Simulation summary

Calculations on GaNbO4 in Cmmm with DD-RSH-CAM yield a calculated energy gap of 4.20 eV.

In experiments on Sb4Te3 (R-3m), a = 4.26, c = 41.55 Å (laitakarite type). With r²SCAN, we obtain for Sb4Te3 in R-3m a unit cell dimension a of 4.320 angstrom, a c of 43.11 angstrom, a volumetric mass density of 6.218 g/cm3 and a mean NN distance of 3.012 angstrom.

In experiments on PuRu2 (Fd-3m), the volume is 17.38 Å³/atom (diffraction). With LDA, we obtain for PuRu2 in P63/mmc a mean atomic volume of 16.3 Å³/atom.

With r²SCAN, we obtain for Cs2NiH5 in P4/mmm a C33 of 41.37 GPa, a C44 of 17.90 GPa, an isotropic Poisson ratio (VRH) of 0.235, a polycrystalline longitudinal sound velocity of 3.257 km/s, a S-wave velocity of the polycrystalline material of 1.917 km/s and a θ_D from the mean sound velocity of 236.5 K.

With PBEsol, we obtain for GaAlSb2 in P3m1 (remark: doubtful: the gap is so narrow that the bands may be inverted) a harmonic mean of the directional hole effective masses of 0.092 m₀.

Calculations on Ta4Re3 in I4/mmm with PET-OMat-S (machine-learned potential) yield a Hill shear modulus of 132.7 GPa, a VRH-averaged elastic modulus E of 340.6 GPa, a C11 of 456.9 GPa, a C12 of 168.3 GPa, a C13 of 170.9 GPa and a C33 of 429.7 GPa.

Calculations on CuAlS2 in P42/m with r²SCAN yield a formation energy of -0.83 eV atom⁻¹.

With r²SCAN, we obtain for NiSi in Pmmn a N(E) within ~0.2 eV of E_F of 0.258 states/eV per atom and an average electron speed at the Fermi level of 6.174 10⁵ m/s.

With HSE06, we obtain for ilmenite-type CaSnO3 (-3% biaxial strain in the (0001) plane) an electron effective mass of 0.39 m₀.

With r²SCAN, we obtain for Ba2FePbS6 in P4/mmm a formation energy of -0.99 eV atom⁻¹.

With r²SCAN, we obtain for La2Co2Si in R-3m a mean atomic volume of 23.4 Å³/atom.

With r²SCAN, we obtain for SrCr4Se8 in R-3m (spins ferromagnetic) a total magnetic moment per atom of 0.82 μB/atom.

With PBEsol, we obtain for Co5Al3 in Cmmm a volumetric mass density of 7.043 g/cm3, a mean NN distance of 2.416 angstrom, a unit cell dimension a of 5.654 angstrom, a lattice parameter b of 7.918 angstrom, a c of 3.956 angstrom and an average first-shell bond length around the Al site of 2.481 angstrom.

With MGGAC, we obtain for Y8Pd in P-62m a N(E) within ~0.2 eV of E_F of 1.117 states/eV per atom.

With PBEsol, we obtain for CaMgPH in R-3m (+1% biaxial strain in the (0001) plane) a harmonic mean of the directional hole effective masses of 0.365 m₀, an energy relative to the unstrained structure of 1.357 meV per atom and a direction-averaged in-plane stress σ_ip (positive for tension) of 1.260 GPa.

With PBEsol, we obtain for In2Ti2O7 in C2/m an electron effective mass of 0.82 m₀.

Measurements on unstrained BaAgBi (P63/mmc) find a volume of 32.39 Å³/atom (diffraction). With PBEsol, we obtain for BaAgBi in P63/mmc (-3% biaxial strain in the (11-20) plane) a mean atomic volume of 30.6 Å³/atom.

Calculations on PtNi3Ge2Si2 in Pm with rSCAN (remark: doubtful: it includes the strain energy of another functional's geometry) yield a formation energy of -0.41 eV atom⁻¹.

With optB86b-vdW, we obtain for ZrSnSe2S2 in P-4 (+2.4% biaxial strain in the (110) plane) a calculated direct gap E_g,dir of 0.976 eV.

Calculations on HfZr2S6 in P-3m1 with r²SCAN yield a calculated direct gap E_g,dir of 0.558 eV.

When unstrained Cs2PtF6 (P-3m1) is measured, the refractive index is 1.573 (single crystal, middle principal value). With PBEsol, we obtain for Cs2PtF6 in Fm-3m (on the lattice of Cs2NiF6) a wavenumber of the lowest-lying optical phonon at the Brillouin zone centre (negative if imaginary) of 64.15 cm-1, an average high-frequency dielectric constant of 2.417, an orientationally averaged refractive index in the long-wavelength limit of 1.555 and an optical anisotropy Δn (n_e − n_o) of 0.000.

With r2SCAN+D3(BJ), we obtain for C6H4BCl3N2Se in C2/m a shortest C nearest-neighbour distance of 1.078 angstrom and a distance from C to its farthest first-shell neighbor of 1.443 angstrom.

Calculations on ZrFeRhIn in F-43m with HSE06 (remark: doubtful) yield a calculated direct gap E_g,dir of 0.667 eV.

With HSE06, we obtain for ordered In0.2Al0.8As0.8Sb0.2 in R3m (+0.5% biaxial strain in the (0001) plane) a calculated direct gap E_g,dir of 1.300 eV, a harmonic mean of the directional hole effective masses of 0.261 m₀, an energy relative to the unstrained structure of 0.552 meV per atom and a direction-averaged in-plane stress σ_ip (positive for tension) of 0.724 GPa.

With HSE06, we obtain for CaTiP2O8 in C2/m a formation energy of -2.88 eV atom⁻¹.

Calculations on LaMn2Si2N in Cmmm with PBEsol yield a largest atomic spin magnetic moment of 1.858 Bohr magnetons.

Calculations on Cd4HgSe2Te3 in R3m (+2.4% uniaxial strain along [11-20]) with PBEsol yield a mean atomic volume of 32.1 Å³/atom.

Calculations on Sb2STe2 in R-3m with r2SCAN+rVV10 yield a calculated direct gap E_g,dir of 0.240 eV.

With optB88-vdW, we obtain for SrCu2GeSb2 in P-3m1 (-1% biaxial strain in the (0001) plane) a N(E) within ~0.2 eV of E_F of 0.117 states/eV per atom.

Calculations on InSH in Pm (-1% uniaxial strain along [001]) with HSE06+D3 yield a distance from S to its farthest first-shell neighbor of 2.515 angstrom and an average transverse strain of 0.258 %.

Calculations on ZnS in P63mc (+3% biaxial strain in the (0001) plane) with r²SCAN yield an ε_⊥ (normal to the (0001) plane) of -1.798 %.

Calculations on La2FeO4 in I4/mmm with r²SCAN yield a unit cell dimension a of 3.849 angstrom, a c of 12.89 angstrom, a volumetric mass density of 6.916 g/cm3 and a mean NN distance of 2.147 angstrom.